Ni5As (space group C2/m), (110) facet, 4.1-Å-thick slab by LDA (VWN) -> average DOS within approximately ±0.2 eV of the Fermi level 1.936 states/eV per atom
ordered Ca2AgIn0.5Ga0.5 (space group R-3m), (11-20) facet, 10.4-Å-thick slab by r2SCAN+SOC -> work function φ 3.15 eV
Pt2Al (space group I4/mmm), neutral Vac_Al defect, cell size N_atoms = 27 by DFT-r2SCAN -> average nearest-neighbor outward relaxation at the defect site -0.038 angstrom, largest displacement of a host atom 0.146 angstrom
V4GaS8 (space group F-43m) by PET-OMat-S (machine-learned potential) -> mean atomic volume 17.7 A^3/atom; vs measured: volume = 17.34 Å³/atom (diffraction)
Ti6Ni3AgAl2 (space group I4mm) by MACE-MPA-0 (machine-learned potential) -> transverse wave speed cT in a polycrystalline solid 2.681 km/s, Debye temperature ΘD from the average sound velocity 364.1 K
Nb2C (space group P-3m1), Al substituting for Nb, 1 in 18 by r2SCAN+D3(BJ)-ATM -> substitution energy E_sub 1.27 eV
Rb2PdP2 (space group Cmcm) by DFT-r2SCAN -> formation energy from the elements -0.64 eV/atom
L21 HfCo2Ga, neutral Co_Ga defect, 32-atom simulation cell, with respect to the elemental phases by PET-OMat-S (machine-learned potential) -> defect formation energy 1.81 eV
GeSi2O6 (space group C2/c), Ga substituting for Ge, 1 in 4 by OFR2 -> computed maximum gap around the Fermi energy 4.509 eV, computed energy gap between occupied and unoccupied states 0.000 eV
Lu4Hf3O12 (space group P-1), (100) surface, 12.0 Å film by DFT-r2SCAN -> electron affinity χ 1.69 eV
FrLuS2 (space group P63/mmc), (11-20) facet, 6.0-Å-thick slab by DFT-r2SCAN -> electron affinity χ 1.69 eV
Ti5CN4 (space group I4/mmm) by TM (remark: doubtful: it includes the strain energy of another functional's geometry) -> formation energy from the elements -1.68 eV/atom
Ge3SSeTe (space group P1), neutral Vac_Te defect (site 2 of 2), 36-atom simulation cell, with respect to the elemental phases by r2SCAN+SOC (remark: doubtful: it includes the strain energy of another functional's geometry) -> defect formation energy 1.29 eV
Sr2Ni4SnAs3 (space group P-4m2), Pb_Sn defect, 1 out of 4 by DFT-PBEsol -> average DOS within approximately ±0.4 eV of the Fermi level 0.630 states/eV per atom
LiInF3, (001) film, about 13 Å thick (on the ordered crystal's own axes), with Tl for the outermost In by DFT-r2SCAN -> work function φ 6.41 eV
Fr2GeAs2 (space group C2/c), neutral Ge_i defect, 30-atom simulation cell, with respect to the elemental phases by PET-MAD-S 1.6 (machine-learned potential) -> defect formation energy 1.42 eV
RbCdInCl6 (space group P312), (11-20) surface, 10.0 Å film by DFT-PBEsol -> electron affinity χ 4.17 eV
TiW2NbO8 (space group Imm2), (010) facet, 6.9-Å-thick slab by TM -> computed band-gap energy 0.00 eV
ordered Hg0.4Zn0.6Se0.6Te0.4 (space group Cm), Mg_Zn defect (site 1 of 3), 1 out of 9 by HSE12 -> computed maximum gap around the Fermi energy 1.127 eV, computed energy gap between occupied and unoccupied states 1.127 eV
Cd4HgSeTe4 (space group Cm), (010) surface, 4.5 Å film by HISS -> computed band-gap energy 2.83 eV
In2Al (space group Fddd), neutral Al_In defect (13-fold site), in the indium-rich limit, using a cell of 36 atoms by DFT (LDA) (remark: doubtful: it includes the strain energy of another functional's geometry) -> defect formation energy 0.14 eV
ordered In0.4Ga0.2Al0.4As (space group C2/m) by PET-MAD-S 1.6 (machine-learned potential) -> formation energy from the elements -0.15 eV/atom
SnGeSiO6 (space group P312), (11-20) facet, 9.6-Å-thick slab by r2SCAN-L (remark: doubtful: it includes the strain energy of another functional's geometry) -> E_surf 1.53 J m-2
V2MoGe6 (space group C222) by DFT-PBEsol (remark: without LO-TO splitting) -> top zone-centre optical mode 285 cm-1